Calculated properties

RuPtNi2Si4 (space group Pm), 1/1 superlattice by PET-OMat-S (machine-learned potential) => bulk modulus 175 GPa
SrPbPI, nanosheet by DFT-HSE06 => calculated band gap 1.69 eV
Cd2AsH (space group P4/mmm) by DFT-PBEsol => density 6.960 g/cm³, mean distance to the nearest neighbour 2.359 Å, lattice constant a 4.368 Å, lattice constant c 3.761 Å, mean distance from Cd to its 2 nearest neighbours 2.184 Å
Ti2Cr2CN3 (space group Cmmm), 1/1 superlattice by DFT-PBEsol => formation energy -1.05 eV/atom
NiPdGe2 (space group Pmn21), 2/2 superlattice by DFT-PBE => calculated band gap 0.00 eV
Sr2MnWO6 (space group Fm-3m) by DFT-PBEsol => volume 12.1 Å³/atom [expt.: Sr2MnWO6 (P21/c): volume = 12.92 Å³/atom (diffraction)]
HfZnCd (space group Imma), 1/1 superlattice by DFT-PBE (remark: doubtful: it includes the strain energy of another functional's geometry) => formation energy 0.02 eV/atom
Bi2Se2Te, nanosheet by PBE+D3(BJ) => electron affinity 4.71 eV
Fe2CoPt3NiRh (space group Pmm2), 1/1 superlattice by DFT-PBEsol => calculated band gap 0.00 eV
Ga2AlBN2As2 (space group Pc), 2/2 superlattice by DFT-PBE => density of states within about 0.4 eV of the Fermi level 0.068 states/eV per atom
SiGe (space group Pmma), 4/4 superlattice by Tersoff (force field) => bulk modulus 86 GPa
TiNbSi2 (space group Immm) by PET-MAD-S 1.6 (machine-learned potential) => formation energy -0.43 eV/atom